First-principles data

Calculations on α-Si3Ta5 in I4/mcm (starting from the I4/mcm structure) with DFT (PBEsol) yield a cell volume per atom of 16 Å³ per atom. Experiment gives Si3Ta5 (I4/mcm) a volume of 15.44 Å³/atom (diffraction).
With PET-OMat-S (machine-learned potential), we obtain for GeS in R3m (+0.75% (0001) biaxial strain) a cell volume per atom of 21 Å³ per atom. In experiments on unstrained GeS (Pnma), the volume is 20.48 Å³/atom (diffraction).
Calculations on Mg2TiGeO6 in R3 (-1.6% biaxial strain in the (10-10) plane) with DFT (PBE) yield a cell volume per atom of 10 Å³ per atom.
Calculations on 1T-PtSe2 in P-3m1 with DFT-LDA yield a cell volume per atom of 20 Å³ per atom. Measurements on it find a volume of 20.18 Å³/atom (diffraction).
Calculations on Ru3Rh2Al5 in P4/mmm (+1% biaxial strain in the (100) plane) with SevenNet-0 (machine-learned potential) yield a cell volume per atom of 14 Å³ per atom.
With optB88-vdW, we obtain for PtTe2 in P-3m1 a cell volume per atom of 27 Å³ per atom. When PtTe2 (P-3m1) is measured, the volume is 24.43 Å³/atom (diffraction).
Calculations on B2NAs in P-6m2 with LDA+SOC yield a cell volume per atom of 13 Å³ per atom.
Calculations on millerite (NiS) in R3m with r2SCAN meta-GGA yield a cell volume per atom of 14 Å³ per atom. Experiment gives it a volume of 14.02 Å³/atom (diffraction).